{"formula": "diamond cubic Sn", "xc": "r2SCAN", "remark": "without LO-TO splitting", "maximum zone-center phonon frequency (no LO-TO splitting) [cm^-1]": 189, "observed": "Sn (diamond cubic (alpha-Sn), Fd-3m): highest zone-centre phonon 198 cm⁻¹ (film, 300 K, Raman spectroscopy)"}
{"formula": "MgHgF₄", "sg": "Cmmm", "case": "+0.8% (100) biaxial strain", "xc": "PBE", "remark": "without LO-TO splitting", "maximum zone-center phonon frequency (no LO-TO splitting) [cm^-1]": 449}